## PdTeSe in #164, spin-orbit: if heavy
the Boltzmann equation for a metal (on r2SCAN's electron-phonon coupling, with PBEsol's spin-orbit correction) results
phonon contribution to the electrical resistivity at 300 K at the r2SCAN level, with any spin-orbit coupling (SOC) correction included: 30.84 uOhm cm
ρph(300 K) along the most conductive axis: 29.28 uOhm cm
ρ_max/ρ_min over crystal directions: 1.18
conduction-electron mean free path at 300 K calculated with r2SCAN plus any correction for spin-orbit interaction: 5.7 nm
electron Drude lifetime τD at T = 300 K from r2SCAN, with spin–orbit correction if any: 8.2 fs
electrical resistivity of a square nanowire 8 nm wide at 300 K (r2SCAN, with any SOC correction): 47.5 uOhm cm

## AcAl3 in P63/mmc
r²SCAN results
net magnetic moment μ: 0.00 μB per atom

## YNiSi3 in #65
r²SCAN results
compression modulus: 128 GPa

## Mg4ZnSe5 in #36
G₀W₀@r2SCAN (with r2SCAN's spin-orbit coupling added) results
calculated direct QP gap (G₀W₀+SOC): 4.02 eV
calculated G0W0+SOC direct–fundamental gap difference: 0.00 eV

## MgNi4O8 in R-3m
r2SCAN+U results
net magnetic moment μ: 0.00 μB per atom

## RbNb4HO5 in #123
r²SCAN results
current spin polarization P (majority minus minority): 0.00 %
lowest intraband plasma frequency over all polarization directions: 0.88 eV
largest principal value of the plasma frequency tensor: 3.17 eV
resistivity scaling figure of merit ρ0 × λ: 34.6 10⁻¹⁶ Ω m²
ρ0λ along the optimal transport axis: 24.1 10⁻¹⁶ Ω m²
highest ρλ among the transport axes: 260.0 10⁻¹⁶ Ω m²

## B3 ZnO
r²SCAN results
hydrostatic piezoelectric coefficient dh: 0.0 pC/N
maximum shear piezoelectric coefficient: 12.8 pC/N
max. thickness-shear k²: 11.8 %

## Ca3HgO4 in #59
perturbation theory (r2SCAN) results
ε∞ (AMSET input): 4.1

## BaYCuSe3 in #63
Boltzmann equation in the hybrid HSE06 results
off-diagonal share of the lattice thermal conductivity at 300 K in an HSE06 BTE calculation: 8.41 %
κph anisotropy ratio (max/min, 300 K, HSE06-BTE): 2.27
smallest principal value of the HSE06 BTE lattice thermal conductivity tensor at 300 K: 1.17 W/mK
mode-averaged relative phonon linewidth ⟨Γ/ω⟩ (HSE06 + BTE, 300 K): 2.53 %
average lattice thermal conductivity at 300 K (HSE06): 1.7 W/mK

## PdSnF6 in #148
r²SCAN results
compression modulus: 26 GPa

## rhombohedral BiAlO3 in R3c
r2SCAN+rVV10 results
κL along the highest-κ direction at 300 K (r2SCAN, BTE): 5.30 W/mK

## Ga4GeSb2Te in #121
r2SCAN+rVV10 results
calculated density: 5.48 g/cm3
energy above the convex hull of competing phases: 5 meV/atom
atomisation energy per atom: 3.23 eV atom⁻¹

## Sc2CuAl3 in #166
r²SCAN results
intrinsic resistivity at 300 K: 15.7 uOhm cm

## ZrNiB4 in #65
r2SCAN, from the Fermi surface results
average plasma frequency ωp: 3.46 eV

## Y3PtAg2 in P-3m1
r²SCAN results
E_f: -0.66 eV atom⁻¹

## Cs2HgI4 in P21/m
r2SCAN+rVV10 results
V/N: 47.2 A^3/atom
expt.: Cs2HgI4 (P21): volume = 50.80 Å³/atom (diffraction)

## Zr3GeO8 in #121
r²SCAN results
electron effective mass in the lightest direction: 1.17 m0
maximum directional electron effective mass: 3.78 m0
energy separation to the next conduction band at the CBM: 0.15 eV
closest approach in energy of the next band to the lowest conduction band in the vicinity of the CBM: 0.00 eV
energy of the lowest opposite-spin conduction state above the conduction band minimum: 0.00 eV
effective hole mass mh* along the direction of smallest mass: 2.40 m0

## Ca3Ti2O7 in #36
r²SCAN results
calculated minimum direct band gap: 2.95 eV
expt.: band gap = 3.94 eV (single crystal, 300 K, optical absorption)

## In2Ga3As3S3 in #157, temperature: 300
r²SCAN results
κL along the highest-κ direction at 300 K (r2SCAN, BTE): 9.68 W/mK
r2SCAN-BTE orientationally averaged lattice thermal conductivity at 300 K in the isotopically pure limit: 9.46 W/mK
relative weight of four-phonon processes in the scattering of heat-conducting phonons at 300 K (r2SCAN Boltzmann transport): 7.4 %
r2SCAN BTE mean free path Λ50 at 50% thermal conductivity accumulation at 300 K: 197.0 nm
a-axis lattice thermal conductivity at 300 K (r2SCAN, phonon BTE): 9.28 W/mK
lattice thermal cond. κ_latt ∥ b (T = 300 K, r2SCAN, Boltzmann eq.): 9.28 W/mK

## AgSbTe2 in #166
r2SCAN+rVV10 results
bandwidth of hyperbolic dispersion: 0.00 eV
C*: 3
perceptual lightness L*: 89.4
a* (CIE 1976 L*a*b*): -2
colour coordinate b*: -2
smallest eigenvalue of the plasma frequency tensor: 2.78 eV

## xenotime-type LuAsO4
a calculation of effective masses (r2SCAN on HSE06's structure, without spin-orbit coupling) results
vertical energy spacing from the valence band edge to the next band below: 0.24 eV

## Li2Tl2GeTe4 in #72, temperature: 600, bands: hse06, carriers: electrons, doping: 19
strained cells' levels (r2SCAN, without spin-orbit coupling) results
deformation potential Ξ of the conduction band: 1.5 eV

## Ho4GeSi3 in #25
r²SCAN results
calculated density: 7.93 g/cm3
energy above the convex hull of competing phases: 6 meV/atom
DOS at the Fermi level: 0.44 per eV per atom

## AgAsO2 in Pna21
r²SCAN results
calculated minimum direct band gap: 2.26 eV